Relaxed structures from a DFT study of Si (Fd-3m) with Zn on 0.781% of the Si sites (3.9×10²⁰ cm⁻³); periodic array of neutral dopants, at the undoped r2SCAN lattice

They can include metastable forms, forms that only their symmetry keeps from distorting, and reference structures, such as a clean host or a free molecule. Many lattices were held, and may come from another functional.

A doped cell (127 Si and 1 Zn atoms), relaxed in r2SCAN on the undoped crystal's lattice:
128
Lattice="0 10.8887 10.8887 10.8887 0 10.8887 10.8887 10.8887 0" pbc="T T T"
Si 0.683 0.692 0.678
Si 3.391 3.4 0.678
Si 6.123 6.123 0.678
Si 8.849 8.849 0.678
Si 3.403 0.681 3.399
Si 0.682 3.401 3.4
Si 6.123 3.4 3.401
Si 3.404 6.125 3.403
Si 8.847 6.125 3.403
Si 6.123 8.849 3.405
Si 11.572 8.849 3.401
Si 8.847 11.568 3.403
Si 4.765 4.764 4.763
Si 7.485 7.487 4.765
Si 10.208 10.207 4.763
Si 12.932 12.929 4.763
Si 6.125 0.68 6.124
Si 3.403 3.403 6.124
Si 8.849 3.4 6.127
Si 0.682 6.127 6.126
Si 6.123 6.127 6.127
Si 11.572 6.123 6.127
Si 3.391 8.85 6.128
Si 8.845 8.849 6.127
Si 14.292 8.846 6.124
Si 6.122 11.581 6.128
Si 11.569 11.569 6.124
Si 8.845 14.29 6.126
Si 7.487 4.764 7.485
Si 4.762 7.493 7.488
Si 10.208 7.485 7.485
Si 7.479 10.21 7.488
Si 12.93 10.208 7.486
Si 10.208 12.929 7.487
Si 15.653 12.931 7.486
Si 12.932 15.653 7.487
Si 8.851 0.681 8.847
Si 6.125 3.403 8.847
Si 3.403 6.129 8.847
Si 8.847 6.125 8.846
Si 14.291 6.121 8.847
Si 0.683 8.85 8.836
Si 11.569 8.846 8.847
Si 17.014 8.846 8.847
Zn 3.403 11.569 8.847
Si 8.843 11.569 8.847
Si 14.291 11.569 8.847
Si 6.122 14.289 8.836
Si 11.569 14.292 8.847
Si 8.847 17.014 8.849
Si 11.572 3.4 8.858
Si 6.122 8.85 8.858
Si 10.205 4.767 10.206
Si 7.49 7.482 10.206
Si 12.932 7.486 10.207
Si 4.772 10.2 10.216
Si 10.208 10.209 10.207
Si 15.653 10.208 10.208
Si 7.479 12.928 10.206
Si 12.93 12.931 10.208
Si 18.375 12.929 10.207
Si 10.208 15.653 10.209
Si 15.651 15.653 10.207
Si 12.932 18.382 10.206
Si 8.85 3.401 11.568
Si 6.123 6.127 11.568
Si 11.571 6.122 11.568
Si 3.414 8.85 11.567
Si 8.845 8.849 11.568
Si 14.291 8.846 11.57
Si 6.122 11.558 11.567
Si 11.569 11.569 11.57
Si 17.014 11.569 11.57
Si 8.845 14.289 11.567
Si 14.292 14.292 11.57
Si 11.572 17.016 11.567
Si 12.933 4.767 12.934
Si 10.209 7.487 12.929
Si 15.653 7.485 12.931
Si 7.49 10.211 12.934
Si 12.932 10.209 12.931
Si 18.375 10.207 12.931
Si 4.762 12.928 12.923
Si 10.208 12.931 12.931
Si 15.651 12.929 12.931
Si 21.093 12.928 12.934
Si 7.485 15.651 12.929
Si 12.93 15.653 12.931
Si 18.374 15.651 12.929
Si 10.209 18.376 12.929
Si 15.65 18.371 12.934
Si 12.932 21.099 12.923
Si 8.847 6.125 14.291
Si 6.123 8.849 14.289
Si 11.571 8.849 14.294
Si 8.847 11.571 14.291
Si 14.291 11.569 14.295
Si 11.572 14.289 14.294
Si 17.012 14.29 14.294
Si 14.29 17.014 14.291
Si 12.933 7.482 15.649
Si 10.205 10.211 15.649
Si 18.378 12.928 15.649
Si 15.65 15.656 15.649
Si 15.651 10.21 15.659
Si 7.487 12.931 15.652
Si 12.932 12.928 15.659
Si 10.209 15.651 15.654
Si 21.098 15.651 15.654
Si 12.93 18.374 15.652
Si 18.374 18.376 15.654
Si 15.651 21.098 15.652
Si 8.85 8.849 17.015
Si 11.572 11.558 17.016
Si 14.303 14.289 17.016
Si 17.012 17.011 17.015
Si 12.923 10.2 18.367
Si 10.215 12.928 18.377
Si 15.66 12.938 18.367
Si 12.932 15.645 18.377
Si 18.378 15.656 18.377
Si 15.651 18.374 18.376
Si 21.093 18.371 18.377
Si 18.375 21.098 18.376
Si 12.923 12.938 21.105
Si 15.651 15.645 21.095
Si 18.375 18.374 21.098
Si 21.104 21.099 21.095
